Within r²SCAN+rVV10, NaAuSc6I12 (space group R-3, rhombohedral) is found to have a theoretical density of 5.03 g/cm³, an energy relative to competing phases of -1 meV atom⁻¹ and a cohesive energy per atom of 3.70 eV atom⁻¹.

zircon-type ThGeO4 was studied in DFT-HSE06, where its theoretical energy band gap equals 5.8 eV.

Within DFT-PBEsol, Ti9CuC6Sb2 (space group C2/m, monoclinic) is found to have a mean atomic volume of 13 Å3/atom.

Within DFT-r2SCAN, NaNbTe2 (space group P6_3/mmc, hexagonal) is found to have a mean atomic volume of 25 Å3/atom.

Hf3Si (space group P4_2/n, tetragonal) was studied in DFT-r2SCAN, where its theoretical density equals 11.82 g/cm³, its energy relative to competing phases equals 39 meV atom⁻¹, its cohesive energy per atom equals 6.49 eV atom⁻¹ and its electronic density of states at the Fermi level N(E_F) equals 0.78 per eV per atom.

Al3C (space group R-3m, rhombohedral) was studied in r²SCAN+rVV10, where its theoretical density equals 2.90 g/cm³, its energy relative to competing phases equals 116 meV atom⁻¹, its cohesive energy per atom equals 4.75 eV atom⁻¹ and its electronic density of states at the Fermi level N(E_F) equals 0.25 per eV per atom.

The (0001) surface of 2H-TaS2 (space group P63/mmc) was studied in r²SCAN+rVV10, where its WF equals 6.0 eV. Experimentally, TaS2 (P63/mmc) has a work function of 5.6 eV.

Within DFT-r2SCAN, the (100) surface of Mn2Ga9 (space group P21/c) is found to have a surface energy of 0.9 J m⁻².